First-principles data

N substituting for O (site 4 of 4) in TiSi3O8 (P2/m) (12.5% N) was studied in r2SCAN meta-GGA, where its calculated widest gap near the Fermi level equals 1.393 eV and its calculated gap between filled and empty levels equals 1.393 eV.
Within HISS, a neutral antimony-on-aluminum antisite (next to 4 Sb) in ordered AlP0.2Sb0.8 (I-4) (40-atom cell) is found to have a calculated widest gap near the Fermi level of 1.198 eV and a calculated gap between filled and empty levels of 0.590 eV.
Within HSE06+D3, a mercury-on-silver substitution in AgNCO (P21/m) (1 in 8) is found to have a calculated widest gap near the Fermi level of 2.279 eV, a calculated gap between filled and empty levels of 1.266 eV, a net spin moment of the cell of 1 μB and a largest spin moment on one atom of 0.402 μB.
Within HSE06 hybrid DFT, a hydrogen-on-oxygen substitution in 3R-AgAlO2 (1 in 14) is found to have a calculated widest gap near the Fermi level of 2.556 eV and a calculated gap between filled and empty levels of 0.000 eV. Experiment gives undoped AgAlO2 (R-3m) an optical gap of 3.6 eV (powder, diffuse reflectance).
Within SCAN0, Hg4Zn12Se11STe4 (Cm) is found to have a calculated widest gap near the Fermi level of 1.885 eV and a calculated gap between filled and empty levels of 1.885 eV.
La2Sn2O7 pyrochlore was studied in r2SCAN+D3(BJ)-ATM, where its calculated widest gap near the Fermi level equals 3.572 eV and its calculated gap between filled and empty levels equals 3.572 eV. As measured, it has a band gap of 4.3 eV (pyrochlore).
Within mBJ, a silicon-on-tin substitution in SnS2 (Fd-3m) (25% Si) is found to have a calculated widest gap near the Fermi level of 1.730 eV and a calculated gap between filled and empty levels of 1.730 eV. When undoped SnS2 (P-3m1) is measured, the band gap is 2.28 eV (single crystal, 300 K, indirect, XPS and IPES).
Within HSE06 hybrid DFT, a neutral indium-site vacancy (next to 2 As and 2 P) in In4GaP4As (I-4m2) (30-atom cell) is found to have a calculated widest gap near the Fermi level of 0.725 eV and a calculated gap between filled and empty levels of 0.000 eV.
A hydrogen-on-oxygen substitution (next to 3 Nb) in B-Nb2O5 (C2/c) (1 in 20) was studied in DD-PBE0, where its calculated widest gap near the Fermi level equals 2.619 eV, its calculated gap between filled and empty levels equals 1.375 eV, its net spin moment of the cell equals 1 μB and its largest spin moment on one atom equals 0.394 μB. As measured, undoped Nb2O5 (phase not stated) has a band gap of 3.4 eV (approximate).
Within r2SCAN+D4, an antimony-on-tellurium substitution (site 6 of 7) in Mg2Cd5Te7 (R3m) (1 in 21) (remark: doubtful: the moment doesn't fit the electron count, so bands are partly filled on this k-mesh) is found to have a calculated widest gap near the Fermi level of 1.133 eV and a calculated gap between filled and empty levels of 0.000 eV.
Within HSE06 hybrid DFT, MgPb3Se2Te2 (R3m) is found to have a calculated widest gap near the Fermi level of 0.946 eV and a calculated gap between filled and empty levels of 0.946 eV.
Within HSE06 hybrid DFT, a neutral hydrogen interstitial defect in InGaBP3 (Cm) (36-atom cell) is found to have a calculated widest gap near the Fermi level of 0.619 eV, a calculated gap between filled and empty levels of 0.619 eV, a net spin moment of the cell of 1 μB and a largest spin moment on one atom of 0.332 μB.